{"compound": "YAg4In", "space_group": "F-43m", "system": "(001) biaxial strain, ε∥ = -1.5%, ε⊥ = 0", "method": "DFT (LDA)", "remark": "doubtful", "electronic DOS in a window of about ±0.2 eV centered on the Fermi energy [states/eV per atom]": 0.074}
{"compound": "InBNAs", "space_group": "P3m1", "method": "DFT (LDA)", "electronic DOS in a window of about ±0.2 eV centered on the Fermi energy [states/eV per atom]": 0.273}
{"compound": "ordered Ta0.5Nb0.5RuCo", "space_group": "Imm2", "method": "r²SCAN+rVV10", "remark": "doubtful: it includes the strain energy of another functional's geometry", "E_f [eV per atom]": 0.0}
{"compound": "Cu2HgPbTe4", "space_group": "I-42m", "method": "PET-MAD-S 1.6 (machine-learned potential)", "elastic constant C44 [GPa]": 13.76, "Poisson's ratio νH in the Hill approximation": 0.382, "longitudinal sound speed in the polycrystalline material [km/s]": 2.914, "transverse sound velocity vt of the polycrystalline aggregate [km/s]": 1.275, "Debye temperature derived from elastic moduli [K]": 135.9}
{"compound": "Sn2GeC", "space_group": "P-4m2", "system": "at 2 GPa", "method": "PET-OMat-S (machine-learned potential)", "atomic volume [Å3/atom]": 22}
{"compound": "AgSbSeTe", "space_group": "P3m1", "system": "(0001) biaxial strain, ε∥ = +2%, ε⊥ = 0", "method": "PW91", "remark": "doubtful: the gap is so narrow that the bands may be crossed or inverted", "calculated minimum vertical band gap [eV]": 0.340}
{"compound": "GaAl7As4Sb4", "space_group": "Cm", "system": "-1.5% biaxial strain in the (100) plane", "method": "optB88-vdW", "calculated energy band gap [eV]": 0.6}
{"compound": "TaNb4CN4", "space_group": "P-6m2", "method": "DFT-r2SCAN", "calculated energy band gap [eV]": 0.0}
{"compound": "diamond cubic Si", "experimental value": "volume 20.02 Å³/atom (diffraction)", "method": "DFT-PBE", "atomic volume [Å3/atom]": 21}
{"compound": "ordered Ge0.5Si0.5O2", "space_group": "Cmmm", "system": "-1.2% uniaxial deformation along [001]", "method": "DFT-PBEsol", "cell length a [Å]": 6.089, "b-axis length [Å]": 6.150, "c [Å]": 2.752, "volumetric mass density [g/cm^3]": 5.309, "average nearest-neighbor distance [Å]": 1.805, "shortest Ge–neighbor distance in the first coordination shell [Å]": 1.850}
{"compound": "NaLi3C2O6", "space_group": "C2/m", "system": "at 4 GPa", "method": "DFT-PBE", "remark": "doubtful", "directional harmonic mean hole mass ⟨1/mh*⟩⁻¹ [m_e]": 2.675}
{"compound": "ordered Hf0.2Ti0.8Se2", "space_group": "P-3m1", "system": "+1.5% uniaxial deformation along [1-100]", "method": "optB88-vdW", "electronic DOS in a window of about ±0.4 eV centered on the Fermi energy [states/eV per atom]": 0.284}
{"compound": "Ce3ZrO8", "space_group": "C2/c", "system": "+1.2% biaxial strain parallel to (010)", "method": "DFT-PBEsol", "atomic volume [Å3/atom]": 13}
{"compound": "In4GaN3As2", "space_group": "R3m", "system": "at 5 GPa", "method": "MACE-MPA-0 (machine-learned potential)", "atomic volume [Å3/atom]": 19}
{"compound": "ZrCoH3", "space_group": "Cmcm", "method": "MACE-MPA-0 (machine-learned potential)", "atomic volume [Å3/atom]": 8}
{"compound": "Cu2HfVO4", "space_group": "P4/mmm", "system": "constrained to the Li2HfVO4 lattice", "method": "DFT-PBEsol", "calculated energy band gap [eV]": 0.0}
{"compound": "ordered Ge1.5Si1.5N4", "space_group": "R3", "system": "-1.2% biaxial strain parallel to (0001)", "method": "MACE-MPA-0+D3(BJ) (machine-learned potential)", "ΔE vs. the undeformed cell [meV/atom]": 4.671, "direction-averaged in-plane stress σip (positive for tension) [GPa]": -6.052}
{"compound": "Ba2FeTaO6", "space_group": "P4/mmm", "system": "-2% biaxial strain parallel to (001)", "method": "vdW-DF-cx", "remark": "not the ground state", "electronic DOS in a window of about ±0.2 eV centered on the Fermi energy [states/eV per atom]": 0.227, "near-EF spin polarization [%]": -54.27, "highest spin magnetic moment among all atomic sites [μB]": 3.343}
{"compound": "CuCl", "space_group": "I41/amd", "experimental value": "CuCl (F-43m): band gap 3.35 eV", "method": "DFT (LDA)", "calculated minimum vertical band gap [eV]": 1.469}
{"compound": "Si5GeN8", "space_group": "Pm", "method": "DFT-r2SCAN", "calculated energy band gap [eV]": 4.6}
{"compound": "wurtzite LiF", "space_group": "P63mc", "system": "+2% biaxial strain in the (0001) plane, other dimensions held", "experimental value": "unstrained LiF (rock-salt, Fm-3m): band gap 14.0 eV (approximate)", "method": "PBE0@PBE", "calculated minimum vertical band gap [eV]": 10.39}
{"compound": "TaV2MoS6", "space_group": "R3", "method": "DFT-PBE", "remark": "doubtful", "magnetic moment per atom [μB/atom]": 0.3}
{"compound": "HfS2", "system": "sheet", "method": "DFT-PBEsol", "calculated energy band gap [eV]": 1.1}
{"compound": "In2AlN2As", "space_group": "P3m1", "method": "PBE+D3", "E_f [eV per atom]": -0.3}
{"compound": "Ge2SnS2Te", "space_group": "Imm2", "method": "PBE0@PBE", "remark": "doubtful: the step to a band edge, which was taken from another method's bands, may not hold here", "calculated energy band gap [eV]": 0.9}
{"compound": "CsInO2", "space_group": "P6_3/mmc", "system": "at 16 GPa", "method": "DFT-PBEsol", "directional harmonic mean hole mass ⟨1/mh*⟩⁻¹ [m_e]": 1.012}
{"compound": "HfVTi2O8", "space_group": "Cmmm", "system": "+1.6% uniaxial deformation along [100]", "method": "DFT-PBEsol", "remark": "doubtful", "electronic DOS in a window of about ±0.4 eV centered on the Fermi energy [states/eV per atom]": 0.277, "near-EF spin polarization [%]": 89.49}
{"compound": "GaSe", "system": "atomically thin sheet, uniaxial ε = -1% along the shortest lattice translation", "method": "HSE06@PBE", "EA [eV]": 3.6}
{"compound": "Mn2Sb2Al2O9", "space_group": "Pbam", "method": "PBE+U", "E_f [eV per atom]": -2.3}
{"compound": "altaite (PbTe)", "experimental value": "highest zone-centre phonon 18 cm⁻¹ (rock salt, 5 K, optical spectroscopy)", "method": "MS2", "remark": "without LO-TO splitting", "highest optical phonon frequency at Γ [cm⁻¹]": 48}
{"compound": "Sn2PbSi5", "space_group": "Cmm2", "method": "DFT-r2SCAN", "atomic volume [Å3/atom]": 26}
{"compound": "Bi4P", "space_group": "I4/mmm", "method": "MACE-MPA-0 (machine-learned potential)", "atomic volume [Å3/atom]": 29}